DFT results

1. MgZn4SSe4 [R3m], -1.5% biaxial strain parallel to (10-10): GW (G₀W₀@r2SCAN) theoretical energy gap 2.87 eV
2. Be2Zn3Te5 [R3m]: r2SCAN+D4 theoretical minimum direct energy gap 2.417 eV [experiment: Be2Zn3Te5 (alloy, F-43m): smallest direct gap 2.97 eV (film, doped, 295 K, optical absorption edge)]
3. AlGeTe3 [P-31m], lattice parameters set to InGeTe3 values: r2SCAN+rVV10 average nearest-neighbor distance ⟨dNN⟩ 2.628 Å, mean distance d_avg of the 6 nearest atoms from the Al site 2.884 Å
4. NpRh2Ge2 [I4/mmm], under uniaxial strain of +3% in the [001] direction: LDA net spin moment 0.81 μ_B/atom